DFT results

| compound | space group | case | method | remark | result | lab value |
|---|---|---|---|---|---|---|
| Bi2 O6 Ra1 | P-31m | fixed RaSb2O6 cell | HSE06 | - | theoretical direct band gap 3.538 eV; harmonic average of the effective mass of holes over crystal directions 1.984 m_e | - |
| cubic Laves phase TaCo2 | - | - | r²SCAN | - | bulk modulus B 229 GPa | - |
| C5H8Se3 | C2/c | - | optB88-vdW | - | electron effective mass m* 2.23 m_e | - |
| As1 Br2 Cl1 Sr3 | P4/mmm | - | revPBE0 | - | theoretical direct band gap 3.093 eV | - |
| C14 Laves phase TiCr2 | - | biaxially strained by -1% in the (0001) plane | PBEsol+DMFT | - | largest persistent d-electron local moment in the paramagnet 0.156 μ_B; largest instantaneous d-shell moment m_inst 1.991 μ_B; mass enhancement m*/m 1.240 | - |
| MgWN2 | P63/mmc | +2% biaxial strain in the (0001) plane | MACE-MPA-0 (machine-learned potential) | - | cell volume per atom 10.3 Å³/atom | - |
| Br6 Ca1 Ti1 | R-3 | - | LDA | - | cell volume per atom 27.1 Å³/atom | - |
| N8 Ti3 Y5 | R-3m | C2/m atomic arrangement with 50% mixed pairs | SevenNet-0 (machine-learned potential) | - | ΔE relative to the R-3m configuration 0.000 meV per atom | - |
| B2 Fe3 Ho1 | P6/mmm | - | r²SCAN | doubtful | density of electronic states g(E) within roughly 0.2 eV on either side of the Fermi level 1.309 states/eV per atom | - |
| trigonal Se | P3121 | - | HSE06+BSE | - | 50th-percentile optical transition energy 3.637 eV | - |
| Au1 In1 Pd1 Zr1 | F-43m | - | SCAN | - | cell volume per atom 18.3 Å³/atom | - |
| inverse perovskite Ca3SnO | - | at 2 GPa | PBEsol | - | cell volume per atom 21.1 Å³/atom | Ca3SnO (Pm-3m) at ambient pressure: volume = 22.59 Å³/atom (diffraction) |